[rev-vdW-DF2] NbMoVS6 (space group Cm): volume = 18 Å³/atom
[HSE06] Mn3CuPtNi7 (space group Pmmm) (remark: doubtful): formation energy = -0.3 eV/atom
[optB88-vdW] half-Heusler BiNiY, (001) biaxial strain, ε = +1%: lowest optical phonon at the zone centre (negative if imaginary) = 143.3 cm⁻¹
[r²SCAN] Mn3S2Te (space group P63mc): magnetic moment = 2.5 μB/atom
[HSE06] ZnCo2Fe (space group Fm-3m) (remark: without LO-TO splitting): highest zone-center phonon = 250 cm-1
[PBEsol] TaC (space group P63/mmc), starting from the NiAs-type structure: volume = 12 Å³/atom [experiment: TaC (Fm-3m): volume 11.04 Å³/atom (diffraction)]
[HSE06] Ag2RuO2F4 (space group C2/m), (010) biaxial strain, ε = -2%: calculated smallest direct gap = 2.124 eV
[RS-DDH] ZnO2 (space group Pa-3), +3% uniaxial strain along [111] (remark: doubtful: the k-points may have missed a band edge, or a crossing of bands): calculated band gap = 5.1 eV [experiment: ZnO2 (Pa-3): band gap 4.5 eV (nanostructure, optical measurement)]
[PET-OMat-S (machine-learned potential)] Ga3In2Sb5 (space group Cm) (remark: without LO-TO splitting): highest zone-center phonon = 200 cm-1
[HSE06+D3(BJ)] C5H10N2O6 (space group P21), at 2 GPa: calculated smallest direct gap = 6.537 eV
[rVV10] C2Cl2FNS (space group P212121), (001) biaxial strain, ε = +2.4%: calculated band gap = 3.5 eV
[MS1] tetragonal Mo2N: density of states within about 0.2 eV of the Fermi level = 0.659 states/eV per atom
[MS-B86bl] Zr5RuN5 (space group C2/m) (remark: doubtful: it includes the strain energy of another functional's geometry): formation energy = -1.1 eV/atom
[r2SCAN+SOC] AuMgCa2N (space group P4/mmm): density of states within about 0.2 eV of the Fermi level = 0.379 states/eV per atom
[r2SCAN+rVV10] Sn4CuAg2Co (space group P3m1): volume = 20 Å³/atom
[PBEsol] In5Br4I (space group C2/m): formation energy = -0.7 eV/atom